compound; space group; system; measured; method; remark; net magnetization [μ_B/atom]
NiFe; R-3m; -; Fe0.5Ni0.5 (alloy, Fm-3m): saturation moment per atom 1.65 μB (magnetisation); PBE; -; 1.60
CrN; I4/mmm; -; -; LDA; -; 0.00
Heusler VMn2Al; Fm-3m, #225; -; saturation moment per atom 0.5 μB (L2_1 Heusler); PBE; doubtful; 0.50
Sr3Ni2WO9; P-3m1, #164; -; -; PBE+U; -; 0.13
L12 Ni3Mn; -; -; saturation moment per atom 1.1 μB (Cu3Au type, 0 K, ordered); r²SCAN; -; 1.39
Mn3Se2; P4mm, #99; shear strain of +2.25% between the [100] and [001] directions; -; PBEsol; -; 1.17
CaLaCo2O6; Fm-3m, #225; -; -; PBEsol; -; 0.39
Co7GeSi; P3m1, #156; external pressure of 9 GPa; -; PW91; -; 0.93
Mn2GaSi; Pmn21, #31; collinear AFM, moments changing sign from one (100) plane to the next; -; PBEsol; -; 0.00
FeCoB2; Pmc21, #26; under uniaxial strain of +2.4% in the [001] direction; -; PBE; -; 0.29
GdMn2; F-43m, #216; -; GdMn2 (MgCu2 type (C15), Fd-3m): saturation moment per atom 0.95 μB (0 K); LDA; not the ground state; 0.24
CoCl2; -; sheet, +2% uniaxial strain in its plane, at right angles to a shortest lattice vector; -; r²SCAN; -; 1.00